Simulation summary

| crystal | symmetry | case | measured | method | remark | result |
|---|---|---|---|---|---|---|
| monoclinic LaTaO4 | - | - | - | r²SCAN | - | modulus of elasticity in shear 60 GPa; Young's modulus 157 GPa |
| (150) intermetallic RaTl surface | Cmcm, No. 63 | - | - | r²SCAN | - | surface energy σ 0.41 J/m^2 |
| cobalt nickel germanide CoNiGe4 | P4/mmm, No. 123 | - | - | r²SCAN | - | V/N 14.9 Å³/atom |
| beta-BiTaO4 | - | - | - | an optimally tuned hybrid (PBE-based) | - | tuned amount of Fock exchange in the short range 21.2 %; spread of the Wannier function used for tuning 1.14 Å² |
| LaBi3Te6 | C2/m | (110) surface | - | r²SCAN | - | surface energy σ 0.29 J/m^2 |
| LiInSe2 | I41/amd | - | LiInSe2 (orthorhombic, Pna21): density = 4.47 g/cm³ | r2SCAN+rVV10 | - | density 5.37 g/cm3; cohesive energy of the solid 3.37 eV/atom |
| Cr1 F1 K1 O4 Zn1 | Pna21, No. 33 | - | - | r²SCAN | - | density 3.24 g/cm3; E_compound − E_competing phases -2 meV per atom; cohesive energy of the solid 4.36 eV/atom |
| AcCdGa3 | I-4m2 | spin-orbit: if heavy | - | the Boltzmann equation for a metal (on r2SCAN's electron-phonon coupling, with PBEsol's spin-orbit correction) | - | phonon-limited electrical resistivity at 300 K (r2SCAN, including any spin-orbit correction) 28.09 μΩ cm; electrical resistivity due to phonon scattering at 300 K in the direction of highest conductivity (r²SCAN plus any spin-orbit coupling correction) 24.73 μΩ cm; resistivity anisotropy ρ_max/ρ_min (r2SCAN, with any spin-orbit correction) 1.56; electronic mean free path ℓ at T = 300 K from r²SCAN, with any spin–orbit coupling correction included 12.6 nm; Drude relaxation time at 300 K 15.1 fs; 300 K resistivity of 8-nm-wide square nanowires from r2SCAN, corrected for spin-orbit interaction where applicable 62.8 μΩ cm |
| scandium magnesium carbide Sc3MgC | Pm-3m, No. 221 | (100) surface | - | DFT-LDA | - | surface energy σ 1.24 J/m^2 |
| (010) C2 N4 Si5 surface | Cm, No. 8 | - | - | r²SCAN | - | surface energy σ 2.91 J/m^2 |
| manganese iron silicide MnFeSi2 | P21, No. 4 | - | - | r²SCAN | - | V/N 11.3 Å³/atom |
| HfZrO | P21/c | (012) surface | - | r²SCAN | - | surface energy σ 2.11 J/m^2 |
| strontium iron oxide SrFe2O4 | P21, No. 4 | (110) surface | - | r²SCAN | may be polar | surface energy σ 1.08 J/m^2 |
| lead hafnium oxide PbHf3O8 | P-4m2, No. 115 | - | - | HSE | - | ΔEf -2.88 eV/atom |
| Cs2 Na1 Ni3 Rh1 Te6 | R-3m, No. 166 | - | - | r2SCAN+rVV10 | - | modulus of elasticity in shear 19 GPa; Young's modulus 48 GPa |
| Al1 O5 Sb1 Si1 | C2/c, No. 15 | - | - | HSE06+D3 | - | calculated band gap 3.26 eV |
| (01-13) intermetallic Ba2Pd surface | P-3m1, No. 164 | - | - | r²SCAN | - | surface energy σ 0.34 J/m^2 |
| Cu2 P6 S7 Y14 | R-3m, No. 166 | - | - | r²SCAN | - | minimum plasma energy over polarizations 2.62 eV; ωp,mid/ωp,max (principal values) 1; solar absorption efficiency of a flat surface 49 %; daylight transmittance at a film thickness of 10 nm 81 %; LSPR quality factor −ε′/ε″ (λ = 633 nm) 0.09; reflectivity at 633 nm 21 % |
| Ca1 O12 Ta2 Ti2 Zn2 | P-1, No. 2 | - | - | HSE | - | net magnetic moment μ 0.00 μB/atom |
| delafossite YCuO2 | R-3m, No. 166 | - | - | r²SCAN | - | κL along a at 300 K (BTE, r2SCAN) 18.04 W/mK; component of the lattice thermal conductivity tensor along b at 300 K (DFT-r2SCAN, BTE) 18.04 W/mK; c-axis phonon thermal conductivity κph at T = 300 K (Boltzmann transport equation, r²SCAN meta-GGA) 24.83 W/mK; r2SCAN BTE mean free path Λ50 at 50% thermal conductivity accumulation at 300 K 136.9 nm; directionally averaged lattice thermal conductivity κl at 300 K for a monoisotopic composition (Peierls–Boltzmann equation, r2SCAN) 20.65 W/mK; four-phonon (4ph) share of scattering among the phonons responsible for heat transport at 300 K from the Peierls–Boltzmann equation in r2SCAN 15.0 % |
| tungsten boride WB | P-6m2, No. 187 | - | WB (I41/amd): bulk modulus = 381 GPa (powder, radial X-ray diffraction in a diamond anvil cell to 36 GPa) | r²SCAN | - | bulk modulus 302 GPa |
| Hf1 O1 S1 | P63mc, No. 186 | - | - | r2SCAN+rVV10 | - | ΔEf -2.72 eV/atom |
| ScNiAs | F-43m | - | - | r²SCAN | - | ΔEf -1.08 eV/atom |
| O3 Si1 Zn1 | Pnma, No. 62 | - | O3 Si1 Zn1 (amorphous): refractive index = 1.65 (at 589 nm) | PBE0, of the electrons alone, at long wavelengths | - | refr. index 1.910; optical birefringence 0.007 |
| (02-21) Se9 Te3 surface | R3, No. 146 | - | - | r2SCAN+rVV10 | - | surface energy σ 0.26 J/m^2 |
| Na2SrN6 | Immm | - | - | G0W0@r2SCAN | - | G0W0/r2SCAN relative band narrowing at EF 14 %; width of the occupied bands in r²SCAN-based single-shot GW 1.65 eV; G0W0 quasiparticle weight at the Fermi level (r2SCAN starting point) 0.51 |
| Ge1 S1 | R-3m, No. 166 | - | Ge1 S1 (orthorhombic, Pnma): formation enthalpy = -69 kJ/mol, or -0.358 eV/atom | r2SCAN+rVV10 | - | ΔEf -0.27 eV/atom |
| Cu2 Gd2 O10 Sm2 Ti1 | P21, No. 4 | - | - | r2SCAN+U | - | V/N 12.4 Å³/atom |
| Mo4SiO8 | F-43m | - | - | HSE | - | calculated band gap 1.75 eV |
| yttrium vanadium oxide YVO4 | I41/amd, No. 141 | - | band gap = 3.8 eV (zircon, single crystal, optical absorption and reflectance) | HSE | - | calculated band gap 4.49 eV |
| potassium sodium nickel oxide KNaNiO2 | P4/nmm, No. 129 | temperature: 300 | - | Boltzmann equation in PET-OMat, on a structure that the potential relaxed and DFT didn't | - | phonon ⟨Γ/ω⟩ at 300 K (MLIP, BTE) 9.31 % |
| F1 Mo4 O11 | Pc, No. 7 | - | - | r2SCAN+U | - | modulus of elasticity in shear 44 GPa; Young's modulus 94 GPa |